## Ba3Sr2Ta2Nb2O15 in P3m1, neutral O vacancy (site 2 of 5), 24-atom cell, from the pure elements
DFT (PBEsol) results
formation energy: 6.30 eV

## beta-gallium(III) nitride, (110) surface plane, 7.9 Å film
DFT (LDA) results
electron affinity: 4.42 eV
lab value: GaN (P63mc): electron affinity = 4.1 eV

## rock-salt aluminum arsenide
rSCAN results
density of states within about 0.4 eV of the Fermi energy: 0.330 states/eV per atom

## gold, (111) surface plane, 9.5 Å film
PBE+D4 results
electron work function: 5.23 eV
lab value: work function = 5.31 eV ((111) face)

## W4Re in C2/m, (100) surface plane, 12.9 Å film
DFT (PBE) results
mean nearest-neighbor separation: 2.630 Å
height difference between the highest and lowest nuclei in the film: 11.29 Å
min. internuclear distance: 2.525 Å

## phosphorus in Cmce, substitutional arsenic dopant, 1 in 24
DFT (LDA) results
substitution energy: 0.19 eV

## SnGeS2 in Pmc21
PBE0@PBE results
theoretical E_gap: 1.87 eV

## Si9C in Imm2, (100) surface plane, 3.7 Å film
DFT (LDA) results
remark: doubtful: it includes the strain energy of another functional's geometry
surface energy γ: 1.22 J/m²